[r2SCAN+rVV10] BiAl3O6 [P-3]: formation energy per atom = -2.8 eV per atom
[HSE06] TlPO2F2 (thallium(I) difluorophosphate) [P21/m]: calculated band-gap energy = 5.7 eV
[PBE0] double perovskite Cs2KInF6: calculated minimum direct band gap = 8.69 eV, density = 4.35 g/cm3, E_compound − E_competing phases = -26 meV/atom
[r2SCAN] V3Re3BeSi2 [P-62m]: net magnetization = 0.0 μB per atom
[r2SCAN+U+rVV10] KCrCl3 [C2/c]: mean atomic volume = 25 Å^3/atom
[r2SCAN] Ag(OH)F [Cc]: largest atom-resolved magnetic moment = 0.29 Bohr magnetons, saturation magnetization = 0.00 T, energy of the lowest non-ferromagnetic order relative to the ferromagnetic state = -17 meV per magnetic atom
[r2SCAN] V4SeS3 [Cmcm]: formation energy per atom = -1.2 eV per atom
[PBE] YSbTe [P4/nmm]: density = 6.60 g/cm3, E_compound − E_competing phases = -50 meV/atom, cohesive energy (E_coh) = 4.22 eV per atom, N(EF) = 0.25 per eV per atom
[r2SCAN] YPtAl2 [Cmcm]: mean atomic volume = 19 Å^3/atom
[PBE] Cs3BiCl6 [P21/c]: density = 3.32 g/cm3, E_compound − E_competing phases = 8 meV/atom, cohesive energy (E_coh) = 3.02 eV per atom; vs experimental value: Cs3BiCl6 (C2/c): density = 3.64 g/cm³ (298 K)
[r2SCAN] Ba3Y2Cu2PtO10 [C2/m]: density = 6.88 g/cm3, E_compound − E_competing phases = -10 meV/atom, cohesive energy (E_coh) = 5.54 eV per atom
[r2SCAN+rVV10] Rb2PdI5 [C2/m]: formation energy per atom = -0.9 eV per atom
[r2SCAN+U] NiCoPt2O6 [R3]: net magnetization = 0.0 μB per atom
[r2SCAN] U4As3S5 [P-42m] (remark: the magnetic order is undecided): net magnetization = 0.9 μB per atom
[r2SCAN+rVV10] CaMn2Sb2 [I4/mmm]: density = 5.32 g/cm3, E_compound − E_competing phases = 80 meV/atom, cohesive energy (E_coh) = 3.49 eV per atom
[r2SCAN] B2 YAu [Pm-3m]: formation energy per atom = -0.9 eV per atom
[PBE] K2Cu2TiSe4 [P42/mcm]: density = 4.15 g/cm3, E_compound − E_competing phases = -78 meV/atom, cohesive energy (E_coh) = 3.69 eV per atom
[r2SCAN+D4] AgBiS2 (silver bismuth sulphide) [R-3m]: mean atomic volume = 22 Å^3/atom; vs experimental value: AgBiS2 (P-3m1): volume = 22.79 Å³/atom (diffraction)
[PBE] GdCu3 [Cmcm]: modulus of rigidity (G) = 30.5 GPa, E-modulus = 82 GPa
[PBE] LiSiB3 [R-3m]: net magnetization = 0.0 μB per atom
[r2SCAN] Lu12Ni5Al2 [Imm2]: mean atomic volume = 22 Å^3/atom
[r2SCAN+U] Mn7O6Cl2 [P2]: largest atom-resolved magnetic moment = 4.00 Bohr magnetons, saturation magnetization = 0.25 T, energy of the lowest non-ferromagnetic order relative to the ferromagnetic state = -148 meV per magnetic atom
[r2SCAN] Ge5As4 [C2/m]: density = 4.65 g/cm3, E_compound − E_competing phases = 21 meV/atom, cohesive energy (E_coh) = 3.46 eV per atom
[r2SCAN+rVV10] ordered Zr0.5Ti0.5O2 [Pnnm]: mean atomic volume = 13 Å^3/atom
[DD-r2SCANH with spin-orbit coupling] HfClF3 [I4mm]: calculated band-gap energy = 7.4 eV
[r2SCAN] EuZnPF [P4/nmm]: mean atomic volume = 18 Å^3/atom
[HSE06] TlAgCd2Te3 [R3m]: calculated band-gap energy = 0.3 eV
[HSE06] NbSI [F-43m]: calculated minimum direct band gap = 1.40 eV
[DD-RSH-CAM with spin-orbit coupling] Sr2InTaO6 [I4/m]: calculated band-gap energy = 7.3 eV; vs experimental value: Sr2InTaO6 (P21/c): band gap = 3.84 eV (powder, diffuse reflectance)
[r2SCAN] Cs3NiO3 [Cmcm]: largest atom-resolved magnetic moment = 1.67 Bohr magnetons, saturation magnetization = 0.00 T, energy of the lowest non-ferromagnetic order relative to the ferromagnetic state = -2 meV per magnetic atom
[r2SCAN] Y3CuAl3Ge2 [P-62m]: mean atomic volume = 20 Å^3/atom
[optB86b-vdW] PbFCl-type lead fluoride iodide: calculated band-gap energy = 1.8 eV